Calculated properties

Compound  Space group  Case  Method  Remark  Result  lab value
CdSrCs$_{2}$Cl$_{6}$  Fm-3m, cubic  +1.6% biaxial strain in (110), no Poisson relaxation  DFT (PBEsol)  -  wavenumber of the lowest-lying optical phonon at the Brillouin zone centre (negative if imaginary) -31.72 1/cm; relative permittivity ε$_{r}$ (electronic contribution, averaged over directions) 2.928; n$_{avg}$ (long-wavelength limit, mean over directions) 1.711  -
PbCO$_{2}$Cl  C2/m, monoclinic  -  r2SCAN meta-GGA  -  static ε$_{r}$ 31.7  -
IrAgSrGe$_{2}$  I-4m2, tetragonal  -  PET-OMat-S (machine-learned potential)  -  atomic volume 20.7 Å³/atom  -
aluminum monoxide  Imm2, orthorhombic  -  vdW-DF2  -  calculated bandgap energy 2.75 eV  -
AlBaSiN$_{3}$  P2$_{1}$, monoclinic  -  HSEsol  -  calculated bandgap energy 4.03 eV  -
Ca$_{4}$Sr$_{2}$Te$_{5}$Se  C2/m, monoclinic  -  AM05  -  hole eff. mass (directional harmonic avg.) 0.341 m₀  -
HfNb$_{3}$Ta$_{2}$C$_{6}$  P3m1, trigonal  using the Ta$_{2}$Nb$_{3}$VC$_{6}$ cell parameters  DFT (PBEsol)  -  near-Fermi-level density of states (DOS, window half-width ≈ 0.4 eV) 0.307 states/eV per atom  -
Al$_{2}$RhFe  P4/mmm, tetragonal  -  MACE-MPA-0 (machine-learned potential)  -  formation energy -0.73 eV/atom  -
GeSi$_{5}$C$_{6}$  C222, orthorhombic  -  DFT (PBEsol)  -  compression modulus 215 GPa  -
PbSn  P-6m2  -  DFT (PBEsol)  -  atomic volume 37.8 Å³/atom  -
ordered AlP$_{0.75}$As$_{0.25}$  R3m, rhombohedral  -  DFT (PBEsol)  -  wavenumber of the lowest-lying optical phonon at the Brillouin zone centre (negative if imaginary) 67.00 1/cm; relative permittivity ε$_{r}$ (electronic contribution, averaged over directions) 8.605; Tr(κ$_{L}$)/3 at 300 K 43.69 W/(m·K); κ$_{lat}$ ⊥ c at 300 K 51.80 W/(m·K); directionally averaged lattice thermal conductivity at 300 K without isotope scattering 43.69 W/(m·K); n$_{avg}$ (long-wavelength limit, mean over directions) 2.933  -
Ir2CoAl3  P4/mmm  -  PET-OMat-S (machine-learned potential)  -  wavenumber of the lowest-lying optical phonon at the Brillouin zone centre (negative if imaginary) 94.55 1/cm  -
Mg2PbS3  P-3m1  -  rMGGAC  -  effective mass of electrons 0.46 m₀  -
In$_{2}$Tl$_{2}$Br$_{5}$Cl  P1, triclinic  -  DFT (PBEsol)  -  formation energy -0.91 eV/atom  -
TiAu2  I4/mmm  +2.4% biaxial strain in the (100) plane  r2SCAN meta-GGA  -  atomic volume 17.0 Å³/atom  unstrained TiAu2 (I4/mmm): volume = 16.74 Å³/atom (diffraction)
CrWV$_{2}$Ta$_{2}$  P4mm, tetragonal  -  vdW-DF3-opt2  -  near-Fermi-level density of states (DOS, window half-width ≈ 0.2 eV) 1.131 states/eV per atom  -
ordered Mg$_{0.75}$Cd$_{0.25}$O  P3m1, trigonal  -  r2SCAN meta-GGA  -  atomic volume 12.9 Å³/atom  -
gold(I) iodide  C2/m, monoclinic  -  TASK  -  calculated E$_{g}$ (direct) 1.910 eV  -
LuSeF  Cmcm, orthorhombic  -  DFT-LDA  -  calculated bandgap energy 2.39 eV  -
ordered InAs$_{0.5}$Sb$_{0.5}$  C2/m, monoclinic  -  HISS  -  near-Fermi-level density of states (DOS, window half-width ≈ 0.4 eV) 0.385 states/eV per atom  -
RhLaAs  I4$_{1}$md, tetragonal  -0.75% biaxial strain parallel to (001)  HSE06 hybrid DFT  without LO-TO splitting  highest-frequency Γ mode without LO–TO splitting 246 1/cm  -
SnSc$_{4}$N$_{2}$Se  P-6m2, hexagonal  -  r2SCAN meta-GGA  -  formation energy -1.68 eV/atom  -
Zn$_{2}$Li$_{2}$AsP  Cm, monoclinic  uniaxial [100] strain of +1.2%  r2SCAN meta-GGA  -  calculated E$_{g}$ (direct) 1.455 eV  -
SnAlTiPbO$_{6}$  Pm, monoclinic  -  DFT (PBEsol)  -  formation energy -2.18 eV/atom  -
Ga$_{2}$Ag$_{2}$LaMg  P-3m1, trigonal  -  HSE06 hybrid DFT  -  c$_{33}$ 94.68 GPa; c$_{44}$ 34.49 GPa; polycrystalline Poisson's ratio ν (Hill average) 0.294; polycrystalline longitudinal sound velocity 4.106 km/s; speed of sound (shear waves, polycrystal) 2.218 km/s; θ$_{D}$ from elastic constants 265.6 K  -
AtCl$_{3}$  Cmc2$_{1}$, orthorhombic  [100]–[001] shear strain: +1.8%  r2SCAN+D3(BJ)  -  wavenumber of the lowest-lying optical phonon at the Brillouin zone centre (negative if imaginary) 28.17 1/cm  -
MnCu4In  F-43m  +1% uniaxial strain along [110]  r2SCAN+rVV10  -  atomic volume 13.6 Å³/atom  -
Na$_{3}$HCl$_{2}$  P-3m1, trigonal  -  DFT (PBEsol)  -  calculated bandgap energy 3.90 eV  -
Mo$_{2}$Nb  Cmcm, orthorhombic  under 2 GPa  DFT (PBEsol)  without LO-TO splitting  highest-frequency Γ mode without LO–TO splitting 269 1/cm  -
BaCuAs2  R-3m  on the lattice of BaRhAs2  r2SCAN meta-GGA  -  calculated bandgap energy 0.00 eV  -
Ga$_{2}$SeTe$_{2}$  R-3m, rhombohedral  -  optPBE-vdW  -  compression modulus 34 GPa  Ga2SeTe2 (defect zincblende, aperiodic 2D vacancy structures, F-43m): bulk modulus = 38 GPa (powder, 300 K, high-pressure X-ray diffraction in diamond anvil cell)
L10 MnIr  P4/mmm, tetragonal  uniaxial [001] strain of +1.5%  DFT (PBEsol)  -  near-Fermi-level density of states (DOS, window half-width ≈ 0.4 eV) 1.000 states/eV per atom; maximum zone-centre vibrational frequency of the computational cell 283.7 1/cm; largest on-site spin moment 2.001 μ_B; total energy per atom referenced to zero strain 3.041 meV per atom; uniaxial stress (tension positive) 4.989 GPa  -